Simulation summary

When SnW5Ta6Sb [P4mm, no. 99] is calculated with DFT-PBEsol, the calculated energy band gap is 0.00 eV.

When Al28In2Ru15Co15 [P4/mmm, no. 123] is calculated with DFT-r2SCAN, the maximum on-site magnetic moment is 1.02 μB, the saturation magnetization is 0.00 T, the spin polarization ratio at the Fermi energy (absolute value) is 0.00 % and the energy change from FM to the most stable non-FM ordering is -26 meV per magnetic atom.

When N3S4O2F [P21/c, no. 14] is calculated with r2SCAN+rVV10, the modulus of rigidity is 9 GPa and the tensile modulus is 22 GPa.

We ran G0W0 from r2SCAN, with the vacuum from r2SCAN on the (01-11) surface of Nd2O3 [P-3m1] (remark: about 0.5 eV more on a face of like energy; 4f levels left out) and found that its IP (G0W0) is 6.57 eV and its electron affinity from one-shot GW is 0.78 eV.

We ran DFT-r2SCAN on a (110)-oriented AuIrZr surface [Cmcm, no. 63] and found that its surface energy is 1.45 J m⁻².

We ran DFT-r2SCAN on a (001)-oriented Ga2CoLa3 surface [P4/mmm, no. 123] and found that its surface energy is 1.00 J m⁻².

When tenorite (CuO) is calculated with r2SCAN+U, the maximum on-site magnetic moment is 0.64 μB and the saturation magnetization is 0.00 T. Experiment gives it an ordered moment of 0.64 μB (for Cu).

We ran r2SCAN+rVV10 on a (311)-oriented WN2 surface [Fd-3m, no. 227] (remark: may be polar) and found that its surface energy is 1.47 J m⁻².

When a (10-10)-oriented AlTaHf2C2 surface [P63/mmc, no. 194] is calculated with DFT-r2SCAN, the surface energy is 2.03 J m⁻².

When TiO2 [Fd-3m, no. 227] is calculated with DFT-r2SCAN, the mass density is 3.63 g/cm^3 and the energy of cohesion is 6.58 eV atom⁻¹. Experiment gives TiO2 (phase not stated) a density of 4.26 g/cm³ (theoretical density) and a cohesive energy of 6.45 eV per atom (heats of formation).

When Pb3Ca [Pm-3m, no. 221] is calculated with DFT-r2SCAN, the calculated energy band gap is 0.00 eV. In experiments on it, the band gap is 0 eV (L1_2, a metal, no gap).

When Pd5CuSn2 [Pbam] is calculated with DFT-PBEsol, the compression modulus is 173 GPa.

When WMg3O6 [R-3, no. 148] is calculated with DFT-r2SCAN, the mean atomic volume is 10.8 Å³/atom.

When Ir2Ba3O9 [P-3m1, no. 164] is calculated with r2SCAN, with HSE06's ε∞, the wavenumber of the highest vibrational mode at the Brillouin zone center with TO–LO splitting is 765 1/cm.

We ran DFT-r2SCAN on a (001)-oriented RuSn2Ba4O10 surface [I4/mmm, no. 139] and found that its surface energy is 0.51 J m⁻².

We ran DFT-r2SCAN on the (115) surface of Ca2Pd7Al [P4/mmm] and found that its work function φ is 3.91 eV.

When HoLiO2 [P21/c, no. 14] is calculated with DFT-HSE06 (remark: 4f levels left out), the calculated energy band gap is 5.71 eV.

We ran DFT-r2SCAN on Zr2Y6LaNaN10 [P-6m2, no. 187] and found that its calculated lowest direct bandgap is 1.25 eV.

When a (213)-oriented VTaO4 surface [I-4m2, no. 119] is calculated with DFT-r2SCAN, the surface energy is 1.20 J m⁻².

When ScCa2Si2 [P4/mbm, no. 127] is calculated with DFT-r2SCAN, the modulus of rigidity is 50 GPa and the tensile modulus is 118 GPa.

We ran r2SCAN0 on Sr15CuO32 [C2/m, no. 12] and found that its mass density is 4.80 g/cm^3 and its E_hull (compound itself excluded from the hull) is 30 meV/atom.

We ran r2SCAN+rVV10 on PaLi2I6 [P-31c, no. 163] and found that its compression modulus is 18 GPa.

We ran DFT-r2SCAN on Tb2OSeF2 [P63/m, no. 176] and found that its mean atomic volume is 16.1 Å³/atom.

We ran DFT-r2SCAN on Ge2IrO6 [Cmmm, no. 65] and found that its ΔE_f is -1.47 eV atom⁻¹.